Computed values

revTPSS gives a 2D form of arsenic triselenide (As₂Se₃) a theoretical band gap of 1.55 eV.
HSE06@PBE predicts that a 2D form of 3R-tungsten disulfide in R3m (layer count 4) has a theoretical band gap of 1.51 eV. Experimentally, WS2 (R3m) has an optical gap of 1.95 eV (film, 1 layer, 295 K, micro-photoluminescence peak).
GGA-PBEsol predicts that the (11-20) surface of Cd2Zn3S5 in R3m (5.9 Å film) has a theoretical band gap of 2.25 eV.
DFT-LDA predicts that a 2D form of GaInS₂ in P3m1 (1L nanosheet) has a theoretical band gap of 1.81 eV.